First-principles data

When a 2D form of r-BN in R3m (2 layers) is calculated with HSE06@PBE, the calculated energy band gap is 5.72 eV. Measurements on BN (R3m) find an optical gap of 6.15 eV (film, 1 layer, 4 K, deep-UV reflectance contrast).
We ran r²SCAN on a sheet of AsPTe3 in C2/m (2 layers) and found that its electron effective mass is 0.09 mₑ.